We ran DFT-PBEsol on CO2 in C2 (-1% biaxial strain in the (001) plane) and found that its static permittivity is 6. Experiment gives unstrained CO2 (Pa-3) a static permittivity of 2.12 (polycrystal, 96% dense, time-domain reflectometry). We ran PBEsol+D3(BJ) on NaGeO6I in P312 and found that its static permittivity is 8.